NbFe$_2$Si (Fm$\bar{3}$m, #225) was studied in PBEsol, where its net magnetic moment μ equals 0.23 μB per atom.
Ag$_2$Al$_2$S$_3$Te (C2, #5) (uniaxial strain ∥ [001]: -0.8%) was studied in PBEsol (remark: doubtful), where its hole effective mass (harmonic mean over directions) equals 0.423 m0.
HgZn$_3$SSe$_3$ (Cm, #8) (+1.2% (001) biaxial strain) was studied in HSE06, where its calculated band gap E$_g$ equals 1.58 eV.
Within PET-OMat-S (machine-learned potential), CsFe$_2$Bi$_2$ (I4/mmm, #139) is found to have an E$_{form}$ of 0.16 eV/atom.
bcc iron (Im$\bar{3}$m, #229) (+3% (110) biaxial strain) was studied in LDA, where its orbital moment of the most magnetic element equals 0.059 Bohr magnetons, its ΔE vs. the undeformed cell equals 24.39 meV/atom and its mean in-plane normal stress in the tension-positive convention equals 11.66 GPa.
hexagonal strontium nickelate (P6$_3$/mmc, #194) was studied in TASK, where its hole effective mass (harmonic mean over directions) equals 3.705 m0.
Within PET-OMAD-S (machine-learned potential), Sc6PtS2 (P-62m) is found to have an E$_{form}$ of -1.07 eV/atom.
Ca$_2$Cu$_2$Cr$_2$TeS$_5$ (Pm, #6) was studied in PBEsol, where its Hill shear modulus equals 31.42 GPa, its aggregate Young's modulus Y (VRH) equals 81.23 GPa, its maximum spin magnetic moment on a single atom equals 2.802 Bohr magnetons, its Poisson's ratio from the Hill-averaged bulk and shear moduli equals 0.293, its longitudinal sound speed in the polycrystalline material equals 4.889 km/s and its isotropic aggregate V$_S$ equals 2.647 km/s.
In the lab, unstrained CaZrO3 (orthorhombic perovskite, Pnma) shows a refractive index of 2.06 (at 589 nm, greatest principal value). Within CAM-B3LYP, orthorhombic calcium zirconium oxide (Pnma, #62) ([010] axis strained by +1.6%, remaining dimensions unchanged) is found to have a strong-absorption onset (α = 10 μm⁻¹) of 9.076 eV, a R at 589 nm of 8.216 %, a real part of the complex refractive index at 589 nm of 1.804, an optical extinction coefficient at a wavelength of 589 nm of 0.000, a real part of the complex refractive index at 193 nm of 1.981 and an optical extinction coefficient at a wavelength of 193 nm of 0.000.
Within TASK, Na$_3$InCl$_6$ (R$\bar{3}$, #148) is found to have an effective mass of electrons of 1.55 m0.
Within PBEsol, Cd$_3$SnO (Pm$\bar{3}$m, #221) (keeping the Ca$_3$SnO lattice) is found to have a DOS within ~0.2 eV of E$_F$ of 0.454 states/eV per atom, an elastic stiffness coefficient c$_{11}$ of 39.79 GPa, an elastic stiffness coefficient c$_{12}$ of 46.30 GPa and an elastic stiffness coefficient c$_{44}$ of -7.69 GPa.
Within r2SCAN+D3(BJ), C$_6$H$_{15}$Cl$_3$CuN$_2$O (Pna2$_1$, #33) (external pressure of 1.5 GPa) (remark: without LO-TO splitting) is found to have a maximum zone-center phonon frequency (no LO-TO splitting) of 3399 cm-1.
Within HSE06, KLuS2 (P63/mmc) is found to have an effective mass of electrons of 0.53 m0.
HfNi2Si2 (I4/mmm) (+0.5% uniaxial strain along [110]) was studied in PET-OMAD-S (machine-learned potential), where its mean atomic volume equals 13.3 Å³ per atom.
ScNbO4 (I41/a) was studied in BLYP (remark: doubtful: it includes the strain energy of another functional's geometry), where its E$_{form}$ equals -3.21 eV/atom.
TiSiO$_4$ (titanium orthosilicate) (I4$_1$/a, #88) (uniaxial strain ∥ [110]: +4.5%) was studied in GW (G₀W₀@r2SCAN), where its calculated minimum direct energy gap equals 3.964 eV.
Experiment gives unstrained CsHgNO3Cl2 (P63/mmc) a band gap of 3.1 eV. CsHgNO$_3$Cl$_2$ (P6$_3$/mmc, #194) (+1% biaxial strain parallel to (10$\bar{1}$0), zero out-of-plane strain) was studied in HSE12s, where its calculated minimum direct energy gap equals 5.265 eV.
Within HSE06, ScAuAg (I4mm, #107) is found to have a mean atomic volume of 18.5 Å³ per atom.
Cs2TcFCl5 (I4mm) was studied in r2SCAN, where its mean atomic volume equals 29.5 Å³ per atom.
SrCaNi$_4$F$_{12}$ (C2/m, #12) (+2% (001) biaxial strain) was studied in PBEsol+U, where its maximum spin magnetic moment on a single atom equals 1.799 Bohr magnetons.
Ti$_3$C$_2$As (P6$_3$/mmc, #194) (-3% biaxial strain parallel to (10$\bar{1}$0), zero out-of-plane strain) was studied in r2SCAN, where its DOS within ~0.4 eV of E$_F$ equals 0.378 states/eV per atom and its mean in-plane normal stress in the tension-positive convention equals -16.09 GPa.
Within r2SCAN+rVV10, NiPtO$_4$ (P$\bar{3}$m1, #164) (uniaxial strain ∥ [0001]: -3%) is found to have a mean atomic volume of 10.4 Å³ per atom.
In the lab, SiO2 (amorphous) shows an electron mass of 0.5 m_e (film, tunnelling effective mass, thermally grown thin oxide, Fowler-Nordheim tunnelling). SiO$_2$ (silicon dioxide) (P6$_3$22, #182) was studied in r2SCAN+rVV10, where its effective mass of electrons equals 0.56 m0.
Ti$_4$N$_5$ (I4/m, #87) was studied in LDA, where its DOS within ~0.2 eV of E$_F$ equals 0.238 states/eV per atom.
Within r2SCAN-L, Si$_2$CGe (Pmc2$_1$, #26) is found to have a mean atomic volume of 15.0 Å³ per atom.
Within r2SCAN, PbNb$_6$O$_{16}$ (Amm2, #38) is found to have a unit cell dimension a of 3.861 angstrom, a b of 10.39 angstrom, a lattice constant c of 14.90 angstrom, a crystallographic density D$_x$ of 5.669 g/cm3 and a mean nearest-neighbor separation of 1.964 angstrom.
Within MVS, Ga2AlTe4 (Fmm2) is found to have a DOS within ~0.4 eV of E$_F$ of 0.190 states/eV per atom.
Within r2SCAN, TiSn$_3$S$_6$Se$_2$ (C2, #5) (external pressure of 1.5 GPa) is found to have a mean atomic volume of 23.0 Å³ per atom.
SrIn (R$\bar{3}$m, #166) (initial space group R$\bar{3}$m) was studied in r2SCAN, where its mean atomic volume equals 36.5 Å³ per atom.
CsK$_5$P$_2$ (P3m1, #156) was studied in PBEsol, where its E$_{form}$ equals -0.22 eV/atom.
Within HSE06, Au$_5$Cu$_4$Ge$_2$Sb (P3m1, #156) is found to have a calculated band gap E$_g$ of 0.00 eV.
Within MACE-MPA-0 (machine-learned potential), Al$_8$As$_3$Sb$_5$ (R3m, #160) (R3m site ordering, fraction of unlike pairs = 25%) is found to have an E$_{form}$ of -0.25 eV/atom.